Simulation summary

| Formula | Symmetry | Case | expt. | Theory | Remark | Result |
|---|---|---|---|---|---|---|
| CdZn<sub>2</sub>SeTe<sub>2</sub> | I-4m2 | - | - | rSCAN | - | direction-averaged hole mass m<sub>h</sub> (harmonic mean) 0.228 m₀ |
| YLuV2O8 | I-4m2 | - | - | PBEsol | - | formation enthalpy -3.10 eV atom⁻¹ |
| CuRhAl<sub>2</sub> | P4/mmm | - | - | PBEsol | - | density of states within about 0.2 eV of the Fermi energy 0.366 states/eV per atom; mean magnitude of the group velocity on the Fermi surface 6.877 10⁵ m/s; shear modulus (VRH average) 60.80 GPa; Hill-averaged Young's modulus 163.2 GPa; single-crystal elastic constant C11 287.6 GPa; single-crystal elastic constant C12 73.59 GPa |
| cubic BN | - | -1% (110) biaxial strain | unstrained BN (F-43m): volume 5.91 Å³/atom (diffraction) | WC | - | volume per atom 5.8 Å^3/atom |
| rock-salt TaC | Fm-3m | at 5 GPa | TaC (Fm-3m) at ambient pressure: volume 11.04 Å³/atom (diffraction) | PBEsol | - | volume per atom 10.8 Å^3/atom |
| CaMg2As2 | P-3m1 | at 3 GPa | CaMg2As2 (P-3m1) at ambient pressure: volume 23.26 Å³/atom (diffraction) | LAK | - | volume per atom 22.4 Å^3/atom |
| cubic diamond (C) | - | (001) plane strained biaxially by +1.6%, remaining dimensions unchanged | unstrained C (diamond, Fd-3m): hole mass 0.75 m_e (Hall effective mass) | PBE | - | direction-averaged hole mass m<sub>h</sub> (harmonic mean) 0.338 m₀; energy difference ΔE with respect to the unstrained lattice 10.35 meV atom⁻¹; mean in-plane normal stress in the tension-positive convention 17.59 GPa |
| La<sub>2</sub>O<sub>2</sub>Te | I4/mmm | +3% (001) biaxial strain | - | PBEsol | doubtful | electron effective mass 1.45 m₀ |
| cubic Ca<sub>2</sub>Si | - | - | Ca2Si (Pnma): density 2.12 g/cm³ (X-ray density) | PBEsol | - | mass per unit volume 2.017 g/cm^3; average nearest-neighbor distance ⟨d<sub>NN</sub>⟩ 3.070 Å; cell parameter a 7.090 Å; average nearest-neighbor distance at the 4-coordinate Ca site 3.070 Å |
| rock-salt SrS | Fm-3m | uniaxially strained by -0.5% along [001] | - | LAK | - | direction-averaged hole mass m<sub>h</sub> (harmonic mean) 0.604 m₀; energy difference ΔE with respect to the unstrained lattice 0.336 meV atom⁻¹; uniaxial stress (tension positive) -0.601 GPa |
| RhPtAl<sub>2</sub> | P4/mmm | - | - | PBE | - | density of states within about 0.2 eV of the Fermi energy 0.385 states/eV per atom; mean magnitude of the group velocity on the Fermi surface 5.916 10⁵ m/s |
| L12 PdCu<sub>3</sub> | - | -0.8% (001) biaxial strain | unstrained PdCu3 (Pm-3m): volume 12.56 Å³/atom (diffraction) | r2SCAN | - | volume per atom 12.3 Å^3/atom |
| Pb2CdSTe2 | P-3m1 | - | - | PET-OMAD-S (machine-learned potential) | - | volume per atom 28.5 Å^3/atom |
| Cd<sub>2</sub>PbS<sub>3</sub> | I-4m2 | - | - | PBEsol | doubtful | ⟨ε<sub>∞</sub>⟩ 6.734; orientationally averaged refractive index in the long-wavelength limit 2.595 |
| BaCO<sub>3</sub> | R3m | uniaxially strained by +1.5% along [0001] | - | PBEsol | doubtful | direction-averaged hole mass m<sub>h</sub> (harmonic mean) 2.448 m₀ |
| ordered Ga<sub>0.5</sub>Al<sub>0.5</sub>P<sub>0.5</sub>Sb<sub>0.5</sub> | Pmm2 | uniaxially strained by -3.6% along [010] | - | PBEsol | - | incompressibility 71 GPa |